First-principles data

Crystal & Symmetry & Method & Formation energy per atom [eV per atom] & measured \\
\hline
tantalum niobium molybdenum carbide Ta$_{2}$NbMoC$_{4}$ & R3m, rhombohedral & GGA-PBE & -0.4 & - \\
TiCu intermetallic & P4/mmm, tetragonal & SevenNet-0 (machine-learned potential) & -0.1 & TiCu (P4/nmm): formation enthalpy -19.2 kJ/mol (powder, high-temperature calorimetry) \\